First-principles data

We ran DFT (PBEsol) on a neutral In interstitial in zinc-blende InAs (space group F-43m) (32-atom cell) and found that its largest displacement of a host atom is 0.293 Å. When NaLiTi2O4 (space group C2/m) is calculated with PET-OMat-S (machine-learned potential), the B0 is 112 GPa. We ran rev-vdW-DF2 on the (001) orthorhombic platinum monosilicide surface (space group Pnma, #62) (14.8 Å thick film) and found that its electronic density of states near the Fermi level (within about 0.2 eV) is 0.345 states/eV per atom. We ran r2SCAN meta-GGA on a neutral vacancy on the Ni sublattice (V_Ni) (6-fold site) in cubic Ni5Zr (space group F-43m, #216) (supercell of 24 atoms) (remark: doubtful) and found that its electronic density of states near the Fermi level (within about 0.4 eV) is 0.848 states/eV per atom and its spin polarization near the Fermi level is -47.35 %. When monoclinic SeS5 (space group C2, #5) is calculated with PBE+D3(BJ), the mean atomic volume is 23.9 Å³/atom. When the (11-20) trigonal TiSiC2 surface (space group P3m1, #156) (9.7 Å thick film) is calculated with HSE06 hybrid DFT, the computed electronic band gap is 1.72 eV. When orthorhombic ordered Zr0.5Ti0.5O2 (space group Pmc21, #26) is calculated with MACE-MPA-0 (machine-learned potential) (remark: doubtful), the mean atomic volume is 19.5 Å³/atom. We ran DFT (PBEsol) on neutral Se on the Te site (Se_Te) in rhombohedral ordered PbSe0.75Te0.25 (space group R-3m, #166) (32-atom cell, chemical potentials of the pure elements) and found that its E_form is -0.28 eV. We ran optB88-vdW on the (010) surface of CuInSSe (space group Cc) (8.1 Å film) and found that its E_vac − E_CBM is 4.59 eV. We ran PBE0@PBE on the (110) chalcopyrite AGS surface (12.0 Å thick film) and found that its ionization potential is 7.21 eV. We ran DFT (PBE) on orthorhombic MoV2TiSi8 (space group Pmm2, #25) and found that its electronic density of states near the Fermi level (within about 0.4 eV) is 0.509 states/eV per atom. When the (0001) hexagonal Sn2W surface (space group P6222, #180) (7.5 Å thick film) is calculated with CHGNet 0.3.0 (machine-learned potential), the surface energy per unit area is 0.11 J/m^2. When a (010) slab of FeCo (~12 Å thick ({110} of the parent cubic lattice)) is calculated with DFT (PBE), the computed electronic band gap is 0.00 eV. When As replacing S (As_S) in tetragonal Pb3S2Se (space group I4/mmm, #139) (on 1 of 10 sublattice sites) is calculated with SevenNet-l3i5 (machine-learned potential), the substitutional energy is 1.00 eV. When the (100) tetragonal Ga3P2As surface (space group I-4m2, #119) (7.8 Å thick film) is calculated with DFT (PBEsol), the ionization potential is 5.16 eV. When the (0001) trigonal NiPt2 surface (space group P-3m1, #164) (6.5 Å thick film) is calculated with DFT (PBEsol), the spin polarization near the Fermi level is -72.74 % and the largest local magnetic moment (spin contribution) is 1.040 Bohr magnetons. We ran DFT (PBEsol) on the (11-20) trigonal PtCrTe2 surface (space group P-3m1, #164) (8.4 Å thick film) and found that its magnetic moment per atom is 0.76 μB/atom. When a neutral Si vacancy in FeB-type HfSi (space group Pnma) (32-atom cell, Si-rich) is calculated with DFT (PBEsol), the E_form is 2.84 eV. In the lab, Ti (P63/mmc) shows a volume of 17.64 Å³/atom (diffraction). We ran MACE-MPA-0 (machine-learned potential) on α-Ti (space group P63/mmc) and found that its mean atomic volume is 17.3 Å³/atom. We ran rSCAN on tetragonal Zn4TeSe2S (space group P-42m, #111) and found that its computed electronic band gap is 1.55 eV. We ran rev-vdW-DF2 on Pd replacing Ni (Pd_Ni) (6-fold site) in cubic Ni7Hf4Ge6 (space group Im-3m, #229) (14.3% Pd doping) and found that its electronic density of states near the Fermi level (within about 0.4 eV) is 0.728 states/eV per atom. Experimentally, Pt5La (P6/mmm) has a volume of 18.42 Å³/atom (diffraction). We ran SevenNet-l3i5 (machine-learned potential) on hexagonal Pt5La (space group P6/mmm, #191) and found that its mean atomic volume is 19.1 Å³/atom. We ran DFT (PBEsol) on trigonal ordered InP0.5Sb0.5 (space group P3m1, #156) (remark: doubtful) and found that its GH is 23.01 GPa, its VRH Young's modulus is 60.03 GPa, its single-crystal elastic constant C11 is 83.13 GPa, its single-crystal elastic constant C12 is 38.44 GPa, its single-crystal elastic constant C13 is 28.73 GPa and its single-crystal elastic constant C33 is 103.5 GPa. We ran DFT (PBEsol) on the (001) surface of GeSiO4 (space group P21) (21.1 Å film) and found that its surface energy per unit area is 1.63 J/m^2. In experiments on the (110) surface of InP (F-43m), the ionisation energy is 5.69 eV (zincblende, (110) face, 300 K, photoemission). When the (110) indium(III) phosphide surface (8.3 Å thick film) is calculated with DFT (PBE), the ionization potential is 5.09 eV. We ran r2SCAN meta-GGA on the (100) monoclinic ordered CoGe0.4Si0.6 surface (space group C2/m, #12) (17.9 Å thick film) (remark: doubtful) and found that its work function φ is 4.72 eV. When orthorhombic Al2YLaO6 (space group Imm2, #44) is calculated with DFT (PBEsol), the computed largest gap near EF is 4.096 eV and the computed HOMO-LUMO energy gap ΔEHL is 4.096 eV. When the (100) orthorhombic TaWSi4 surface (space group Cmmm, #65) (9.2 Å thick film) is calculated with DFT (PBEsol), the work function φ is 4.33 eV. When a neutral Cs vacancy in Cs2AgInCl6 double perovskite (space group Fm-3m) (30-atom cell) is calculated with DFT (PBEsol) (remark: doubtful), the total spin magnetic moment of the cell is 0.130 Bohr magnetons and the largest local magnetic moment (spin contribution) is 0.044 Bohr magnetons. When InGaPSb (space group Pmm2) is calculated with DFT (PBE) (remark: doubtful: it includes the strain energy of another functional's geometry), the E_mix (ref. Ga2PSb and In2PSb, both P-4m2) is 15.41 meV/atom. We ran rSCAN on the (11-20) AlB2-type tantalum diboride surface (7.7 Å thick film) and found that its electronic density of states near the Fermi level (within about 0.2 eV) is 0.228 states/eV per atom. We ran rSCAN on tetragonal Cd6Ca2SiGe (space group P4mm, #99) and found that its computed electronic band gap is 0.00 eV.